Within HSE06+D3(BJ), Te_S in beta-gallium monosulfide (#194) (site fraction 1/16) is found to have a theoretical widest gap near the Fermi level of 2.296 eV and a theoretical gap between filled and empty levels of 2.296 eV. Measurements on undoped GaS (P63/mmc) find a band gap of 2.5 eV.

Within DFT-PBEsol, neutral V_Zn in Zr2RuZn3 (#166) (calculated in a cell of 24 atoms) is found to have a density of states within about 0.4 eV of the Fermi level of 0.900 states/eV per atom.

Neutral V_Sr (site 1 of 2) in Sr8AuAs5 (#82) (calculated in a cell of 28 atoms) was studied in DFT (r2SCAN), where its mean outward shift of the defect site's first shell of neighbours equals -0.058 Å and its largest shift of a host atom equals 0.548 Å.

Within PET-MAD-S 1.6 (machine-learned potential), Mo2CSi (P-6m2) is found to have a shear modulus (Hill average) of 137.4 GPa, a Young's modulus (Hill average) of 349.2 GPa, an elastic constant C11 of 401.2 GPa, an elastic constant C12 of 128.1 GPa, an elastic constant C13 of 205.4 GPa and an elastic constant C33 of 415.7 GPa.

α-iron disilicide(001) surface (film thickness 5.1 Å) was studied in r2SCAN+rVV10, where its work function equals 5.35 eV. Measurements on FeSi2 (Cmce) find a work function of 4.7 eV (film, ultraviolet photoelectron spectroscopy).

Within DFT (r2SCAN), WMoIrAg (#25) is found to have a lattice constant a of 2.756 Å, a lattice constant b of 4.499 Å, a lattice constant c of 10.01 Å, a density of 15.51 g/cm³, a mean distance to the nearest neighbour of 2.715 Å and a shortest distance between two atoms of 2.693 Å.

Cd3Zn2SeTe4(100) surface (#119) (film thickness 6.6 Å) was studied in hybrid DFT (HSE06), where its theoretical smallest direct gap equals 1.975 eV.

La3InSn3 (C2/m) was studied in r2SCAN+D3(BJ), where its density of states within about 0.4 eV of the Fermi level equals 0.640 states/eV per atom.

Pb2SeTe(110) surface (#10) (film thickness 7.7 Å) was studied in DFT-PBEsol, where its ionization potential equals 4.92 eV.

Within MACE-MPA-0 (machine-learned potential), IrRh2Ni2Al5 (#160) is found to have an elastic constant C44 of 55.81 GPa and a Poisson's ratio (Hill average) of 0.335.

Within r2SCAN+SOC, TaPt2Pd (#59) is found to have a density of states within about 0.2 eV of the Fermi level of 0.409 states/eV per atom.

Within HISS, Ti3Cu4Si2(10-10) surface (#189) (film thickness 20.9 Å) is found to have a theoretical band gap of 0.00 eV.

TaSn2(0001) surface (#181) (film thickness 14.8 Å) was studied in DFT (LDA), where its density of states within about 0.2 eV of the Fermi level equals 0.812 states/eV per atom.

tantalum(II) oxide(110) surface (#221) (film thickness 9.9 Å) was studied in hybrid DFT (HSE06), where its density of states within about 0.2 eV of the Fermi level equals 0.344 states/eV per atom.

Within HSEsol, Mg4La2PtAg(110) surface (#38) (film thickness 9.7 Å) is found to have a work function of 3.48 eV.

Within DFT (r2SCAN), zinc metatitanate(010) surface (#36) (film thickness 13.7 Å) is found to have a surface energy of 0.61 J/m².